Calculated properties

LaAgMgTe3 [P21/m] | HSE | calculated smallest direct band-gap energy Eg,dir 1.23 eV | calculated energy gap including spin-orbit interaction 0.87 eV | calculated SOC-corrected minimum direct gap 1.08 eV
GaV4S8 [F-43m] | HSE | calculated smallest direct band-gap energy Eg,dir 0.96 eV; vs lab value: band gap 0.2 eV (single crystal, 300 K, extrapolation of the optical conductivity edge)
trigonal Mn3B7O13F boracite | HSE | calculated smallest direct band-gap energy Eg,dir 5.34 eV
Li2Ca2BiSb [P-6m2] | HSE | calculated smallest direct band-gap energy Eg,dir 1.55 eV | calculated energy gap including spin-orbit interaction 0.45 eV | calculated SOC-corrected minimum direct gap 1.21 eV
Rb3FeO3 [C2/m] | HSE | calculated smallest direct band-gap energy Eg,dir 3.51 eV
Tl2ReF6 [P-3m1] | HSE | calculated smallest direct band-gap energy Eg,dir 4.06 eV
TlDyP2Se6 [P21] | HSE (remark: 4f levels left out) | calculated smallest direct band-gap energy Eg,dir 2.34 eV | calculated energy gap including spin-orbit interaction 2.03 eV | calculated SOC-corrected minimum direct gap 2.32 eV; vs lab value: band gap 2.03 eV (powder, diffuse reflectance)
FrK4Cl5 [Immm] | HSE | calculated smallest direct band-gap energy Eg,dir 5.92 eV | calculated energy gap including spin-orbit interaction 5.70 eV | calculated SOC-corrected minimum direct gap 5.75 eV
KBiHgF6 [P-31c] | r²SCAN | calculated smallest direct band-gap energy Eg,dir 3.93 eV | calculated energy gap including spin-orbit interaction 3.80 eV
CsAlH [R-3m] | HSE | calculated smallest direct band-gap energy Eg,dir 0.42 eV | calculated energy gap including spin-orbit interaction 0.36 eV | calculated SOC-corrected minimum direct gap 0.42 eV
K3LaPr2Te6 [C2/m] | HSE (remark: 4f levels left out) | calculated smallest direct band-gap energy Eg,dir 2.46 eV | calculated energy gap including spin-orbit interaction 1.72 eV | calculated SOC-corrected minimum direct gap 2.34 eV
FrLiPbO3 [P21/m] | r²SCAN | calculated smallest direct band-gap energy Eg,dir 1.79 eV | calculated energy gap including spin-orbit interaction 1.66 eV | calculated SOC-corrected minimum direct gap 1.78 eV